Computed values

1. Al2NZr [Cmmm]: PET-OMAD-S (machine-learned potential) volume 14 Å³ per atom
2. A15 Mo3Pt [Pm-3n], at 5 GPa: mBEEF volume 15 Å³ per atom [experiment: Mo3Pt (Pm-3n) at ambient pressure: volume = 15.50 Å³/atom (diffraction)]
3. B2 CoFe, [001] axis strained by +1.6%, remaining dimensions unchanged: HSE12s calculated energy band gap 0.0 eV [experiment: unstrained CoFe (phase not stated): band gap = 0 eV (metallic, no gap)]
4. Mo4Ti3 [I4/mmm], at p = 5 GPa: HSE06 hybrid DFT volume 15 Å³ per atom
5. Hf5SnN8 [F-43m]: rev-vdW-DF2 formation enthalpy -1.5 eV per atom
6. Ba2NbO6Sc [Amm2], -1.5% (010) biaxial strain: GGA-PBEsol (remark: doubtful) harmonic mean of the directional hole effective masses 0.823 mₑ
7. Hf2Ir3Ni4 [C2/m]: GGA-PBEsol average distance from the Ir site to its 8 nearest neighbors 2.525 Å
8. bcc elemental silver, at p = 10 GPa: r2SCAN meta-GGA near-Fermi-level density of states (DOS, window half-width ≈ 0.2 eV) 0.260 states/eV per atom, avg. Fermi velocity vF 14.61 10⁵ m/s
9. Pt3Ti5 [P-4m2]: MS-B86bl near-Fermi-level density of states (DOS, window half-width ≈ 0.2 eV) 0.716 states/eV per atom
10. tin(II) sulfide [Amm2]: DFT-LDA near-Fermi-level density of states (DOS, window half-width ≈ 0.2 eV) 0.053 states/eV per atom
11. ordered PbSe0.8Te0.2 [R3m]: PBEsol0 calculated smallest direct gap 2.305 eV
12. tetrabromosilane [I-43m]: rev-vdW-DF2 me* 1.25 mₑ
13. Ag2TiV3Zr6 [I4mm]: GGA-PBEsol (remark: doubtful) volume 19 Å³ per atom
14. GaAl4P2As3 [I-4m2]: SG4 harmonic mean of the directional hole effective masses 0.249 mₑ, Voigt–Reuss–Hill shear modulus 41.60 GPa, Hill-averaged Young's modulus 106.0 GPa, elastic stiffness c11 142.6 GPa, elastic stiffness c12 33.15 GPa
15. BaHMgSb [P4/nmm]: SevenNet-0 (machine-learned potential) elastic stiffness c44 21.07 GPa, Poisson's ratio (Voigt–Reuss–Hill average) 0.289, longitudinal wave velocity of the polycrystalline aggregate 3.333 km/s, S-wave velocity of the polycrystalline material 1.814 km/s, Debye temperature from elastic constants 202.6 K
16. Ag2F5In [Cmcm], +0.5% (010) biaxial strain: r2SCAN meta-GGA (remark: doubtful) harmonic mean of the directional hole effective masses 3.848 mₑ
17. NaHg2GaSe3S [Cm]: PET-OMat-S (machine-learned potential) Voigt–Reuss–Hill shear modulus 12.01 GPa, Hill-averaged Young's modulus 32.47 GPa, Poisson's ratio (Voigt–Reuss–Hill average) 0.352, longitudinal wave velocity of the polycrystalline aggregate 3.064 km/s, S-wave velocity of the polycrystalline material 1.464 km/s, Debye temperature from elastic constants 160.9 K
18. ordered MgCu2Si0.5Ge0.5S3Se [Cm], at p = 20 GPa: WC harmonic mean of the directional hole effective masses 0.526 mₑ
19. Hf3Ni4V [P4/mmm]: r2SCAN meta-GGA (remark: doubtful) formation enthalpy -0.3 eV per atom
20. Pb4S6SeSn3 [Cm], uniaxial strain ∥ [010]: +2%: HSE06 hybrid DFT (remark: doubtful: the cell may not be fully relaxed) unit cell dimension a 13.93 Å, c 12.61 Å, shortest bond length from Pb to its first coordination sphere 2.797 Å, longest Pb bond length in the first coordination shell 3.212 Å, mean ε_trans -0.626 %
21. ZnSnS [P21/m]: DFT-LDA calculated energy band gap 0.0 eV
22. AlCo4Ti5 [P4/mmm], -1% (110) biaxial strain: GGA-PBEsol (remark: doubtful) near-Fermi-level density of states (DOS, window half-width ≈ 0.2 eV) 1.044 states/eV per atom, spin polarisation near the Fermi level 8.79 %, total energy per atom referenced to zero strain 2.276 meV/atom
23. CoSi2Ti2V [R3m]: WC total magnetic moment per atom 0.2 μB per atom
24. BrCsI [Cm], ordered Cm structure with 25% unlike-atom pairs: GGA-PBEsol volume 50 Å³ per atom